Q: What does DFT-r2SCAN give for hR24-WB3 (space group R-3m)?
A: The spin polarisation of the current, negative for the minority spin is 0.00 %, the lowest plasma frequency of any direction is 3.13 eV, the highest plasma frequency of any direction is 3.36 eV, the resistivity times mean free path is 31.7 10⁻¹⁶ Ω m², the resistivity times mean free path, along the best axis is 30.8 10⁻¹⁶ Ω m² and the resistivity times mean free path, along the worst axis is 32.2 10⁻¹⁶ Ω m².

Task: estimate the r²SCAN+rVV10 result for ScZnKTe3 (space group Cmcm).
Answer: bulk modulus 26 GPa

Q: What does Boltzmann equation in r²SCAN give for BiLuSrBaO6 (space group P2_1) (temperature: 300)?
A: The mean lattice thermal conductivity in r2SCAN at 300 K is 2.69 W/(m K), the lattice thermal conductivity in its worst direction at 300 K by the Boltzmann equation in r2SCAN is 2.56 W/(m K), the ratio of the best direction's lattice thermal conductivity to the worst's at 300 K by the Boltzmann equation in r2SCAN is 1.10, the mean width of the phonons, as a share of their frequency, at 300 K by the Boltzmann equation in r2SCAN is 3.36 % and the share of the lattice thermal conductivity that is tunnelling between modes at 300 K by the Boltzmann equation in r2SCAN is 16.14 %.

Task: estimate the r²SCAN+rVV10 result for CaSnAs (space group P4/nmm).
Answer: volume 26.7 Å³/atom

Task: estimate the DFT-HSE06 result for GeSeS (space group I2_12_12_1).
Answer: calculated band gap 2.89 eV

Task: estimate the Boltzmann equation in the hybrid HSE06 result for Mg3TeO6 (space group R-3).
Answer: share of the lattice thermal conductivity that is tunnelling between modes at 300 K by the Boltzmann equation in HSE06 8.33 %, ratio of the best direction's lattice thermal conductivity to the worst's at 300 K by the Boltzmann equation in HSE06 1.01, lattice thermal conductivity in its worst direction at 300 K by the Boltzmann equation in HSE06 7.44 W/(m K), mean width of the phonons, as a share of their frequency, at 300 K by the Boltzmann equation in HSE06 1.79 % and mean lattice thermal conductivity in HSE06 at 300 K 7.46 W/(m K)

Task: estimate the DFT-r2SCAN result for Sn6Mn6Sc (space group P6/mmm).
Answer: bulk modulus 65 GPa

Q: What does Boltzmann equation in the hybrid HSE06 give for Mg2CdZnSe4 (space group I-42m)?
A: The share of the lattice thermal conductivity that is tunnelling between modes at 300 K by the Boltzmann equation in HSE06 is 1.12 %, the ratio of the best direction's lattice thermal conductivity to the worst's at 300 K by the Boltzmann equation in HSE06 is 1.25, the lattice thermal conductivity in its worst direction at 300 K by the Boltzmann equation in HSE06 is 6.83 W/(m K), the mean width of the phonons, as a share of their frequency, at 300 K by the Boltzmann equation in HSE06 is 0.85 % and the mean lattice thermal conductivity in HSE06 at 300 K is 8 W/(m K).

Q: What does DFT-r2SCAN give for SmB3O6 (space group C2/c)?
A: The volume is 9.9 Å³/atom.
Experiment gives it a volume of 10.00 Å³/atom (diffraction).

Q: What does DFT-HSE06 give for spinel Ga2ZnO4 (space group Fd-3m) (remark: or more)?
A: The least vertical distance from the electrons' band to the next, near its edge, in HSE06 is 3 eV.

Q: What does the Boltzmann equation for a metal (on r²SCAN's electron-phonon coupling, with PBEsol's spin-orbit correction) give for Au3YCa2 (space group Cmcm) (spin-orbit: if heavy)?
A: The phonon-limited resistivity at 300 K is 23.83 μΩ cm, the phonon-limited resistivity at 300 K along the best direction in r2SCAN, with any correction for spin-orbit coupling is 17.26 μΩ cm, the ratio of the highest to the lowest resistivity by direction in r2SCAN, with any correction for spin-orbit coupling is 3.51, the mean free path of electrons at 300 K in r2SCAN, with any correction for spin-orbit coupling is 10.6 nm, the Drude lifetime of the electrons at 300 K in r2SCAN, with any correction for spin-orbit coupling is 17.0 fs and the resistivity at 300 K of a square wire 8 nm wide in r2SCAN, with any correction for spin-orbit coupling is 29.3 μΩ cm.

Q: What does DFT-r2SCAN give for Zr3N4 (space group Pnma)?
A: The magnetic moment is 0.00 μB/atom.